DFT results

Within r2SCAN, the Mg-Cu-Ga compound MgCuGa (#74) is found to have a volume of 15.4 Å³/atom.
TiBr$_{2}$F (#131) was studied in r2SCAN+rVV10, where its volume equals 23.2 Å³/atom.
the rubidium niobium oxide RbNbO$_{3}$ (#139) was studied in r2SCAN, where its volume equals 34.2 Å³/atom. When RbNbO3 (P-1) is measured, the volume is 17.24 Å³/atom (diffraction).
the lithium strontium fluoride LiSr$_{2}$F$_{4}$ (#164) was studied in r2SCAN, where its volume equals 17.6 Å³/atom.
Within r2SCAN, KNiSnO4 (P2) is found to have a volume of 14.6 Å³/atom.
the tungsten arsenide WAs$_{2}$ (#12) was studied in r2SCAN+rVV10, where its volume equals 16.9 Å³/atom.
CaCu2P2 (I4/mmm) was studied in r2SCAN, where its volume equals 15.5 Å³/atom.
Within r2SCAN, BiTaO$_{3}$Te (#11) is found to have a volume of 20.6 Å³/atom.
Ba2HfMoO6 (P4/mmm) was studied in r2SCAN, where its volume equals 14.0 Å³/atom.
Within r2SCAN, the potassium palladium telluride K$_{2}$PdTe (#63) is found to have a volume of 31.3 Å³/atom.
Na$_{4}$TeO$_{5}$ (#2) was studied in r2SCAN, where its volume equals 12.1 Å³/atom. As measured, it has a volume of 11.88 Å³/atom (diffraction).
Within HSE06, Ti$_{2}$GeO$_{6}$ (#5) is found to have a volume of 17.8 Å³/atom.